DFT results

Formula	Space group	Case	Theory	Remark	Result	observed
stannite Cu2GeSe4Zn	-	under biaxial strain of +3% in the (001) plane, other dimensions fixed	DFT (LDA)	-	calculated band-gap energy 0.00 eV	unstrained Cu2GeSe4Zn (phase not stated): band gap = 1.6 eV (direct)
As2Bi2S3SeTe2	-	freestanding sheet	revPBE	doubtful	conduction band minimum below the vacuum level 4.81 eV	-
monoclinic AlGaNP	Cm, no. 8	-1.6% isotropic strain within the (001) plane	DFT (r2SCAN)	-	lattice parameter a 12.79 angstrom; lattice parameter b 3.444 angstrom; length of lattice vector c 8.366 angstrom; density 3.975 g/cm³; mean nearest-neighbor separation 2.043 angstrom; minimum first-shell distance around P 2.215 angstrom	-
rhombohedral Li8O6Zr	R-3, no. 148	under 9 GPa	DFT (PBEsol)	-	lattice parameter a 5.316 angstrom; length of lattice vector c 15.06 angstrom; density 3.281 g/cm³; mean nearest-neighbor separation 1.877 angstrom	Li8O6Zr (R-3) at ambient pressure: density = 2.99 g/cm³
body-centered cubic V	-	under 1.5 GPa	MEAM (force field)	-	atomic volume 13.8 Å³/atom	V (Im-3m) at ambient pressure: volume = 13.86 Å³/atom (diffraction)
cubic MgO8Pt6Sr	Pm-3, no. 200	lattice fixed to that of CaMgPt6O8	DFT (PBE)	-	mean nearest-neighbor separation 2.121 angstrom; average distance from the Sr site to its 8 nearest neighbors 2.693 angstrom	-
cubic AuO2	Fd-3m, no. 227	-	DFT (PBE)	-	density 7.571 g/cm³; mean nearest-neighbor separation 2.122 angstrom; lattice parameter a 9.297 angstrom; average distance from the Au site to its 6 nearest neighbors 2.122 angstrom	-
SrCeO3	P3m1	-4.5% biaxial strain in the (0001) plane, other dimensions held	DFT (PBE)	-	mean nearest-neighbor separation 2.263 angstrom; minimum first-shell distance around Ce 2.156 angstrom; longest Ce bond length in the first coordination shell 2.480 angstrom	-
MoReS4	-	freestanding sheet, in-plane ε_xx = ε_yy = +1.6%	DFT (PBE)	-	WF 4.42 eV	-
HfTaAl3C4	P-6m2	-0.8% uniaxial strain along [1-100]	DFT (PBEsol)	-	atomic volume 11.3 Å³/atom	-
cubic CdF3Rb	-	[001]–[110] shear strain: +1.5%	TPSS	-	electron effective mass m* 0.44 m_0	-
TiO2	Fd-3m	-	DFT (PBE)	doubtful	directionally averaged hole effective mass (harmonic mean) 1.309 m_0	TiO2 (anatase, I41/amd): hole mass = 0.8 m_e
zincblende Si0.5Ge0.5	F-43m, no. 216	under 4 GPa	GFN1-xTB (tight binding)	-	atomic volume 22.1 Å³/atom	-
cubic Cd3Na2Te4	P-43m, no. 215	-	DFT (PBEsol)	-	atomic volume 33.5 Å³/atom	-
tetragonal O3PTl	P-421c, no. 114	uniaxial strain ∥ [001]: +1%	DFT (PBEsol)	-	electron effective mass m* 0.56 m_0	-
NbSe2	-	freestanding sheet	RPBE	-	minimum optical phonon frequency ω_min at the Γ point (imaginary modes negative) 120.8 cm-1	-